crystal & space group & system & experimental value & theory & remark & volume [Å³/atom] \\
\hline
Be$_{5}$Fe$_{2}$Al$_{4}$ & C2/m & +2.4% biaxial strain in the (001) plane & - & rSCAN & - & 11.5 \\
TiPdZn$_{2}$ & Fm$\bar{3}$m & - & - & GGA-PBE & - & 14.7 \\
ZnGeN$_{2}$ & R3m & +0.8% biaxial strain in the (0001) plane & unstrained ZnGeN2 (Pna21): volume = 11.40 Å³/atom (diffraction) & PET-OMAD-S (machine-learned potential) & - & 11.6 \\
Sc$_{2}$InAl$_{2}$N$_{5}$ & C2/m & - & - & PET-MAD-S 1.6+D3(BJ) (machine-learned potential) & - & 10.2 \\
SnSi$_{7}$ & R3m & -2% biaxial strain in the (0001) plane & - & PET-OMAD-S (machine-learned potential) & - & 21.0 \\
LaTaN$_{2}$O & Fmmm & +1% uniaxial strain along [010] & - & PET-MAD-S 1.6 (machine-learned potential) & - & 13.2 \\
ZrGeSi$_{4}$N$_{8}$ & Pm & +1% uniaxial strain along [001] & - & GGA-PBE & - & 12.1 \\
ZrTi$_{2}$O$_{6}$ & C2 & +1.5% biaxial strain in the (100) plane & - & CHGNet 0.3.0 (machine-learned potential) & - & 22.1 \\
VFe$_{2}$Ni & R$\bar{3}$m & - & - & GGA-PBE & - & 11.5 \\
Tl$_{2}$AlGaSSe$_{3}$ & P3m1 & - & - & PBE+D3(BJ) & - & 26.3 \\
demicheleite-(Br) (BiSBr) & - & - & volume = 26.00 Å³/atom (diffraction) & PET-OMat-S+D3(BJ) (machine-learned potential) & - & 26.8 \\
Heusler MnFe$_{2}$Al & - & - & - & PET-OMat-S (machine-learned potential) & not the ground state & 11.5 \\
Cu$_{3}$PTe$_{4}$ & I$\bar{4}$2m & -2% biaxial strain in the (100) plane & - & r²SCAN & - & 25.1 \\
Fe$_{2}$Co$_{2}$PdNi & P4/mmm & - & - & EAM (force field) & - & 11.9 \\
Sc$_{6}$GaN$_{7}$ & Immm & +0.5% biaxial strain in the (100) plane & - & GGA-PBEsol & - & 11.1 \\
ScAlN$_{2}$ & I4$_{1}$/amd & - & - & GGA-PBE & - & 10.1 \\
Cu$_{2}$O & Pn$\bar{3}$m & -1.2% biaxial strain in the (001) plane & unstrained Cu2O (Pn-3m): volume = 12.97 Å³/atom (diffraction) & PET-OMAD-S (machine-learned potential) & - & 12.6 \\
α-quartz-type GaAsO$_{4}$ & P3$_{1}$21 & -2.4% uniaxial strain along [11-20] & unstrained GaAsO4 (P3121): volume = 13.61 Å³/atom (173 K, diffraction) & GGA-PBEsol & - & 13.7 \\
Fe$_{5}$Co$_{4}$Pd & P4/mmm & - & - & PET-OMat-S (machine-learned potential) & - & 12.0 \\
GeSiS$_{4}$ & I$\bar{4}$ & - & - & DFT-LDA & - & 21.4 \\
MgZnSiGeO$_{6}$ & R3 & +1% uniaxial strain along [0001] & - & rigid-ion Morse (force field) & - & 9.5 \\
antifluorite Li$_{2}$Te & - & - & volume = 22.93 Å³/atom (diffraction) & GGA-PBEsol & - & 22.3 \\
InAl$_{2}$Sb$_{3}$ & Imm2 & - & - & GGA-PBE & - & 32.3 \\
MgCd$_{2}$ZnTe$_{4}$ & Cm & - & - & MACE-MPA-0+D3(BJ) (machine-learned potential) & - & 32.9 \\